ZnSiO$_3$ [R32], (0001) biaxial strain, ε = +2%; rigid-ion Morse (force field); V/N 9.2 Å³ per atom [experimental value: unstrained ZnSiO3 (C2/c): volume 11.05 Å³/atom (diffraction)]
TlSe-type InGaSe2 [I4/mcm], +1.5% biaxial strain in the (110) plane; DFT-r2SCAN; V/N 26.5 Å³ per atom
Ta4Mo2RuCo [R-3m], +2% biaxial strain in the (0001) plane; MACE-MPA-0 (machine-learned potential); V/N 16.3 Å³ per atom
Hf$_2$CN [R$\bar{3}$m], (0001) biaxial strain, ε = -3%; PET-MAD-S 1.6 (machine-learned potential); V/N 11.6 Å³ per atom
FeCoPdNi [Pmmm]; MACE-MPA-0 (machine-learned potential); V/N 12.5 Å³ per atom
wurtzite CdSe [P6$_3$mc]; DFT-PBEsol; V/N 28.0 Å³ per atom [experimental value: volume 28.05 Å³/atom (diffraction)]
Al8C3N4 [R-3m], at 5 GPa; DFT-PBE; V/N 11.0 Å³ per atom [experimental value: Al8C3N4 (R-3m) at ambient pressure: volume 10.93 Å³/atom (diffraction)]
6H-ZnS [P6$_3$mc], input structure: variant 1 in space group P63mc; PET-OMat-S+D3(BJ) (machine-learned potential); V/N 19.5 Å³ per atom [experimental value: ZnS (8-layer polytype, P63mc): volume 19.71 Å³/atom (diffraction)]
Co-Pt-Cu compound CoPtCu$_6$ [P$\bar{6}$m2], (0001) biaxial strain, ε = +0.75%; MACE-MPA-0 (machine-learned potential); V/N 12.6 Å³ per atom
Cd$_4$SSe$_2$Te [Pmm2], uniaxial strain ∥ [010]: -2%; PET-OMAD-S (machine-learned potential); V/N 28.5 Å³ per atom
tin silicide (SnSi$_3$) [P2$_1$/m]; PET-OMat-S (machine-learned potential); V/N 23.7 Å³ per atom
aluminum zinc tin oxide (Al$_2$ZnSnO$_6$) [P$\bar{6}$m2]; rigid-ion Morse (force field); V/N 10.7 Å³ per atom
Y-Co-Ga compound Y$_2$CoGa$_8$ [P4/mmm], uniaxial strain ∥ [001]: +2%; MACE-MPA-0 (machine-learned potential); V/N 18.5 Å³ per atom
Mo$_2$GeSi$_3$ [Amm2], uniaxial strain ∥ [100]: +1.6%; DFT-r2SCAN; V/N 14.0 Å³ per atom
Sc2NAs [P3m1]; PET-OMat-S (machine-learned potential); V/N 20.3 Å³ per atom
vanadium niobium nitride (VNb$_5$N$_6$) [P$\bar{6}$m2]; DFT-PBE; V/N 10.4 Å³ per atom
cadmium zinc oxide (CdZn$_4$O$_5$) [I$\bar{4}$m2]; DFT-PBEsol; V/N 12.6 Å³ per atom
BiSbSe3 [R3m], at 4 GPa; vdW-DF-cx; V/N 25.1 Å³ per atom
cesium lutetium sulfide (CsLuS$_2$) [P6$_3$/mmc], (0001) biaxial strain, ε = +3%; DFT-PBEsol; V/N 27.9 Å³ per atom
NbGeO$_4$ [P2/c]; DFT-PBEsol; V/N 10.4 Å³ per atom
La4Y2O9 [C2/m], +3% biaxial strain in the (001) plane; DFT-PBE; V/N 16.0 Å³ per atom
GaB$_5$As$_6$ [Pmm2], uniaxial strain ∥ [001]: -3%; r2SCAN+D3(BJ); V/N 14.6 Å³ per atom
Co-Al compound CoAl$_2$ [P$\bar{3}$m1], external pressure of 4 GPa; EAM (force field); V/N 12.7 Å³ per atom
zirconium titanium tantalum nitride (ZrTiTaN$_3$) [P3m1]; PET-MAD-S 1.6 (machine-learned potential); V/N 10.8 Å³ per atom